{"compound": "2H-SiC", "space_group": "P63mc", "system": "Al substituting for Si, under -0.5% of biaxial strain in the (0001) plane, 5.56% Al", "method": "PBEsol", "remark": "doubtful", "net spin magnetization integrated over the cell [μB]": 0.309, "maximum spin magnetic moment on a single atom [μB]": 0.022}
{"compound": "Ni", "method": "PET-OMat-S (machine-learned potential)", "atomic volume [Å3/atom]": 11, "expt.": "volume = 10.94 Å³/atom (diffraction)"}
{"compound": "GaInS₂", "system": "2D sheet", "method": "PBEsol", "unit cell dimension a [angstrom]": 3.702, "lattice parameter b [angstrom]": 6.410, "mean NN distance [angstrom]": 2.433, "distance between the outermost atomic planes [angstrom]": 4.925, "average distance from S to its 3 nearest neighbors [angstrom]": 2.433}
{"compound": "BaSnO3", "space_group": "Cmmm", "system": "neutral O vacancy (site 1 of 2), under -1.2% of biaxial strain in the (110) plane, 30-atom cell, from the pure elements", "method": "PBEsol", "remark": "doubtful: it includes the strain energy of another functional's geometry", "E_f [eV]": 3.9}
{"compound": "triclinic Ge₂BiSbTe₅", "space_group": "P1", "system": "neutral vacancy on the Sb sublattice (VSb) (site 2 of 2), 36-atom cell, from the pure elements", "method": "LDA", "remark": "doubtful: it includes the strain energy of another functional's geometry", "E_f [eV]": 1.3}
{"compound": "BaCaRuO4", "space_group": "I4mm", "method": "PBEsol", "density of states within about 0.4 eV of the Fermi energy [states/eV per atom]": 0.509, "DOS spin polarization near E_F [%]": 1.19, "maximum spin magnetic moment on a single atom [μB]": 0.454}
{"compound": "Ti4InAlC2", "space_group": "P-6m2", "system": "neutral In interstitial, 32-atom cell", "method": "PBEsol", "density of states within about 0.4 eV of the Fermi energy [states/eV per atom]": 0.386}
{"compound": "NbVO5", "space_group": "Cm", "system": "(010) surface, 7.4 Å film", "method": "r²SCAN", "ionization energy [eV]": 7.3}
{"compound": "CuPt-ordered Ga₂PAs", "space_group": "R3m", "system": "Te substituting for As (TeAs), 14.3% Te", "method": "PBE", "unit cell dimension a [angstrom]": 4.014, "c-axis lattice parameter [angstrom]": 19.72, "average nearest-neighbor distance at the 4-coordinate dopant site [angstrom]": 2.705, "relative change in volume per atom [%]": 3.088}
{"compound": "B2 KCl", "space_group": "Pm3̄m", "system": "Se substituting for Cl (SeCl), 1 in 16", "method": "HSE06", "net spin magnetization integrated over the cell [μB]": 1, "maximum spin magnetic moment on a single atom [μB]": 0.508}
{"compound": "hexagonal VNbN₂", "space_group": "P6̄m2", "system": "Ta substituting for Nb (Ta_Nb), 25% Ta", "method": "r²SCAN+rVV10", "density of states within about 0.4 eV of the Fermi energy [states/eV per atom]": 0.166}
{"compound": "LiNiO2", "space_group": "C2/m", "system": "(100) surface, 4.7 Å film", "method": "PBEsol", "mean NN distance [angstrom]": 1.831, "separation of the film's two opposite outermost atomic planes [angstrom]": 4.346, "minimum distance between any two atoms [angstrom]": 1.799}
{"compound": "orthorhombic Ni₂CoSi₆", "space_group": "Immm", "method": "r²SCAN", "density of states within about 0.2 eV of the Fermi energy [states/eV per atom]": 0.121}
{"compound": "TaWGeSi3", "space_group": "Amm2", "system": "(010) surface, 6.9 Å film", "method": "PBE", "workfunction [eV]": 4.4}
{"compound": "trigonal AlGa₂N₃", "space_group": "P3m1", "system": "neutral vacancy on the Al sublattice (VAl) (site 1 of 2), 36-atom cell", "method": "PBE", "maximum spin magnetic moment on a single atom [μB]": 0.466}
{"compound": "orthorhombic Al₂In₃P₅", "space_group": "Imm2", "system": "neutral vacancy on the Al sublattice (VAl), 30-atom cell", "method": "PBEsol", "remark": "doubtful", "net spin magnetization integrated over the cell [μB]": 0.451, "maximum spin magnetic moment on a single atom [μB]": 0.083}
{"compound": "hexagonal Na₂NBr", "space_group": "P6̄m2", "method": "LDA", "density of states within about 0.4 eV of the Fermi energy [states/eV per atom]": 0.324}
{"compound": "monoclinic Ga₂InAlSb₃As", "space_group": "Pm", "method": "PBE+D3(BJ)", "calculated band gap [eV]": 0.0}
{"compound": "AgPb", "space_group": "Pm-3m", "system": "(110) surface, 12.9 Å film", "method": "revPBE", "workfunction [eV]": 3.9}
{"compound": "orthorhombic Ir₃RhO₈", "space_group": "Cmmm", "method": "PBEsol", "density of states within about 0.4 eV of the Fermi energy [states/eV per atom]": 0.461}
{"compound": "monoclinic ZnBe₃O₃Se", "space_group": "Pm", "system": "In substituting for Zn (InZn), 1 in 4", "method": "PBEsol", "unit cell dimension a [angstrom]": 5.224, "lattice parameter b [angstrom]": 3.133, "c-axis lattice parameter [angstrom]": 5.502, "average nearest-neighbor distance at the 3-coordinate dopant site [angstrom]": 2.229, "relative change in volume per atom [%]": 3.489}
{"compound": "cubic BiNa₃", "method": "PBEsol", "unit cell dimension a [angstrom]": 7.602, "volumetric mass density [g/cm³]": 4.203, "mean NN distance [angstrom]": 3.292, "minimum distance between any two atoms [angstrom]": 3.292, "expt.": "BiNa3 (hexagonal, P63/mmc): density = 3.7 g/cm³ (calculated density)"}
{"compound": "hexagonal AgLi(101̄0) surface", "space_group": "P6₃/mmc", "system": "10.2 Å film", "method": "PBEsol", "density of states within about 0.2 eV of the Fermi energy [states/eV per atom]": 0.362}
{"compound": "wurtzite MgTe(101̄0) surface", "system": "8.0 Å film", "method": "HSE06@PBE", "calculated band gap [eV]": 3.2, "expt.": "bulk MgTe (β, wurtzite, P63mc): band gap = 3.49 eV (direct)"}
{"compound": "rhombohedral AlLaO₃", "space_group": "R3̄c", "method": "PBE", "isotropic shear modulus μ (Hill approximation) [GPa]": 62.68, "E_VRH [GPa]": 168.5, "elastic constant C11 [GPa]": 288.5, "elastic constant C12 [GPa]": 164.0, "elastic constant C13 [GPa]": 85.16, "elastic constant C33 [GPa]": 378.0, "expt.": "C11 = 337 GPa (Brillouin scattering and ultrasound), C12 = 151 GPa (Brillouin scattering and ultrasound), C13 = 93 GPa (Brillouin scattering and ultrasound), C33 = 411 GPa (Brillouin scattering and ultrasound)"}
{"compound": "KTaO3", "space_group": "Pm-3m", "system": "Ti substituting for Ta, 1 in 8", "method": "PBE", "remark": "doubtful: it includes the strain energy of another functional's geometry", "energy of substitution [eV]": 1.9}
{"compound": "tetragonal CuLaOS(100) surface", "space_group": "P4/nmm", "system": "4.0 Å film", "method": "PBE", "mean NN distance [angstrom]": 2.291, "separation of the film's two opposite outermost atomic planes [angstrom]": 2.712, "minimum distance between any two atoms [angstrom]": 2.277}
{"compound": "rhombohedral Zn₃MgO₄", "space_group": "R3m", "method": "PBEsol", "E_form [eV atom⁻¹]": -1.8}
{"compound": "HfSeS", "space_group": "P-3m1", "system": "Zr substituting for Hf (next to 6 Se), 1 in 12", "method": "PBE+D3(BJ)", "energy of substitution [eV]": 0.0}
{"compound": "trigonal Zn₃BeS₃Se(112̄0) surface", "space_group": "P3m1", "system": "3.7 Å film", "method": "PBEsol", "calculated band gap [eV]": 3.4}
{"compound": "monoclinic GaAl₅NP₂As₃", "space_group": "Cm", "method": "PBEsol", "calculated energy gap between occupied and unoccupied states [eV]": 0.096}
{"compound": "rhombohedral CdCl₂", "space_group": "R3̄m", "method": "PBE+D3(BJ)", "atomic volume [Å3/atom]": 25, "expt.": "volume = 24.94 Å³/atom (diffraction)"}